First-principles data

Formula  Symmetry  Case  Theory  Remark  ω_max(Γ) [cm-1]  experiment
Mg2PN3  Cmc21  +1% uniaxial strain along [001], other dimensions held  r²SCAN  without LO-TO splitting  997  -
beta-indium monoselenide  -  uniaxially strained by +2% along [1-100], zero transverse strain  rVV10  without LO-TO splitting  207  unstrained InSe (P63/mmc): highest zone-centre phonon = 227 cm⁻¹ (micro-Raman at room temperature)
ordered In0.2Al0.8P  R3m  under 1.5 GPa  GGA-PBEsol  without LO-TO splitting  474  -
Al2BP2As  P3m1  -0.5% biaxial strain in the (10-10) plane  GGA-PBEsol  without LO-TO splitting  701  -
SnTe2  P-3m1  -  LDA  without LO-TO splitting  148  -
Rb2HgBi  Cmcm  -  HSE  without LO-TO splitting  98  -
Pb3Bi2Se6  R-3m  -  r2SCAN+rVV10  without LO-TO splitting  171  -
PdZn2  Fm-3m  -  MACE-MPA-0 (machine-learned potential)  without LO-TO splitting  165  -
PdAu5  Cmmm  -  EAM (force field)  without LO-TO splitting  140  -
magnesium indium telluride  P-42m  -  BLYP  without LO-TO splitting  230  -
magnesium pyrovanadate  C2/m  -  GGA-PBEsol  without LO-TO splitting  911  -
Ca2Os2Ge2C  C2/m  shear strain of +3.6% between the [010] and [001] directions  HSE  without LO-TO splitting  933  -
α-tantalum hemicarbide  P-3m1  -  r²SCAN  without LO-TO splitting  654  -
ordered AlAs0.8Sb0.2  I-4m2  -  PET-OMAD-S (machine-learned potential)  without LO-TO splitting  374  -
diniobium carbide  P-3m1  -  SevenNet-0 (machine-learned potential)  without LO-TO splitting  535  -
BaSrScNbO6  Cm  -  GGA-PBEsol  without LO-TO splitting  799  -
CsZn4BiAs2  P4/mmm  -2% uniaxial strain along [001]  GGA-PBEsol  without LO-TO splitting  206  -
MnCo  Pmma  under 8 GPa  HSE  without LO-TO splitting  344  -
chalcopyrite CuInS2  I-42d  +1% biaxial strain in the (001) plane  GGA-PBEsol  without LO-TO splitting  315  unstrained CuInS2 (I-42d): highest zone-centre phonon = 328 cm⁻¹ (infrared spectroscopy)
BeAg2GeS4  I-42m  -  r²SCAN  without LO-TO splitting  550  -
ZnHg2SSe2  Cmc21  -  PET-OMat-S (machine-learned potential)  without LO-TO splitting  281  -
TaMo2  Cmcm  -  HISS  without LO-TO splitting  270  -
Cd4SnSSe4  R3m  in the Pb4SnSSe4 lattice  PET-MAD-S 1.6 (machine-learned potential)  without LO-TO splitting  215  -
Mn2AlGe  I4mm  +2% [110] uniaxial strain  GGA-PBEsol  without LO-TO splitting  430  -